Lattice constant c: theory against experiment

### LiSrNiF6 (P-31c)
| source | value | notes |
|---|---|---|
| PBE+U | 10.44 Å | calculated |
| lab | 10.341 Å | LiCaAlF6 type |

### Cs3TlF6 (I4/mmm)
| source | value | notes |
|---|---|---|
| r2SCAN | 10.34 Å | calculated |
| lab | 9.64 Å | diffraction |

### LaNi2Ge2 (I4/mmm)
| source | value | notes |
|---|---|---|
| PBE | 9.919 Å | calculated |
| PBEsol | 9.776 Å | calculated |
| r2SCAN | 9.894 Å | calculated |
| lab | 9.918 Å | CeAl2Ga2 type |

### NbSnS2 (P63/mmc)
| source | value | notes |
|---|---|---|
| r2SCAN | 17.41 Å | calculated |
| PBE | 17.55 Å | calculated |
| PBEsol | 17.32 Å | calculated |
| lab | 17.37 Å | hexagonal, Sn-intercalated NbS2 |

### CrCoPt2 (P4/mmm)
| source | value | notes |
|---|---|---|
| r2SCAN | 3.727 Å | calculated |
| lab | 3.746 Å | diffraction |

### YCoC (P42/mmc)
| source | value | notes |
|---|---|---|
| r2SCAN | 6.911 Å | calculated |
| lab | 6.864 Å | X-ray powder diffraction |

### Nb5Si3 (I4/mcm)
| source | value | notes |
|---|---|---|
| MS2 | 11.86 Å | calculated |
| PBE | 11.92 Å | calculated |
| LDA | 11.73 Å | calculated |
| PBEsol | 11.81 Å | calculated |
| r2SCAN | 11.88 Å | calculated |
| lab | 11.881 Å | tetragonal |
| lab | 5.069 Å | β, W5Si3 type (D8m) |
| lab | 5.077 Å | β (T1) |

### RbMnBr3 (P63/mmc)
| source | value | notes |
|---|---|---|
| PBE | 6.554 Å | calculated |
| lab | 6.543 Å | diffraction |
| lab | 6.35 Å | diffraction |